[MACE-MPA-0 (machine-learned potential)] Hf4CrC2N3 (I4mm) (remark: not the ground state): V/N = 11 Å3/atom
[SevenNet-l3i5 (machine-learned potential)] Fe3Co3Ni (I4mm) (remark: doubtful: it relaxed to a cell whose proportions differ from the given one's by over 8%): V/N = 11 Å3/atom
[DFT (PBEsol)] MnFe2Al4 (R-3m) (remark: doubtful): V/N = 13 Å3/atom
[DFT (PBEsol)] HfTa4C3N (Cm): V/N = 12 Å3/atom
[DFT (PBEsol)] PdAu3Ga6 (P3m1), under an applied pressure of 16 GPa: V/N = 16 Å3/atom
[DFT (r2SCAN)] quaternary Heusler MnFeCoGa (F-43m), (001)-plane biaxial strain: +0.75%: V/N = 12 Å3/atom
[MS1] Ra2LaOsO6 (Fm-3m): V/N = 16 Å3/atom
[DFT (r2SCAN)] TiPdGe (P-62m), ε_[1-100] = -1%, uniaxial: V/N = 15 Å3/atom; vs lab value: unstrained TiPdGe (P-62m): volume 15.52 Å³/atom (293 K, diffraction)
[hybrid DFT (HSE06)] Hf5Mn4Cu (P4/mmm) (remark: doubtful: the run may have ended in a false, metastable or unconverged electronic or spin state): V/N = 18 Å3/atom
[DFT (PBEsol)] V5Fe (Cmmm): V/N = 12 Å3/atom
[PET-MAD-S 1.6+D3(BJ) (machine-learned potential)] ZnHg3Se2Te2 (Cmm2): V/N = 30 Å3/atom
[PET-MAD-S 1.6+D3(BJ) (machine-learned potential)] Ga3AlP2As2 (Fmm2): V/N = 21 Å3/atom
[DFT (r2SCAN)] Nb3Co2NiSi3 (P3m1), ε_[0001] = -1%, uniaxial: V/N = 15 Å3/atom
[rVV10] rhombohedral BN, under an applied pressure of 3 GPa: V/N = 9 Å3/atom; vs lab value: BN (F-43m) at ambient pressure: volume 5.91 Å³/atom (diffraction)
[PET-MAD-S 1.6 (machine-learned potential)] Ti3NbC2N2 (R-3m), under an applied pressure of 6 GPa: V/N = 10 Å3/atom
[DFT (PBEsol)] Be2ZnS2Se (Cmc21): V/N = 17 Å3/atom
[DFT (PBEsol)] Ti2WAl2 (C2/m), (001)-plane biaxial strain: -1.2%: V/N = 15 Å3/atom
[rVV10] C6H5ClN2 (P-1), under an applied pressure of 2 GPa: V/N = 10 Å3/atom; vs lab value: C6H5ClN2 (P-1) at ambient pressure: volume 12.61 Å³/atom (123 K, diffraction)
[DFT (PBEsol)] BaP3 (P21/c): V/N = 24 Å3/atom
[hybrid DFT (HSE06)] Ag2CdGeS3Te (P1): V/N = 25 Å3/atom
[rev-vdW-DF2] GeSbTe3 (R-3): V/N = 32 Å3/atom
[DFT (PBEsol)] AuLi2 (Pnma): V/N = 15 Å3/atom
[r²SCAN+D3(BJ)] C20H8O2 (P2_1/c): V/N = 9 Å3/atom
[DFT (r2SCAN)] Pb6CdSnSe8 (P2/m): V/N = 28 Å3/atom
[rev-vdW-DF2] 18R-SnSe2 (R-3m), under an applied pressure of 2 GPa: V/N = 25 Å3/atom; vs lab value: SnSe2 (P-3m1) at ambient pressure: volume 25.64 Å³/atom (diffraction)
[r²SCAN+D3(BJ)] TaNb3S8 (Imm2): V/N = 19 Å3/atom
[DFT (r2SCAN)] palmierite-type Ba3Nb2O8 (R-3m): V/N = 17 Å3/atom; vs lab value: volume 17.29 Å³/atom (diffraction)
[DFT (r2SCAN)] Y8C2BiPb3 (Amm2), +0.8% biaxial strain in the (001) plane: V/N = 27 Å3/atom
[DFT (PBEsol)] Y3ScO6 (R3): V/N = 14 Å3/atom
[DFT (r2SCAN)] PbPd6Bi (Cmmm), ordered, space group P4/mmm: V/N = 17 Å3/atom
[MS0] Mg3TeSe2 (Immm): V/N = 22 Å3/atom
[DFT (r2SCAN)] W (Im-3m): V/N = 16 Å3/atom; vs lab value: volume 15.85 Å³/atom (diffraction)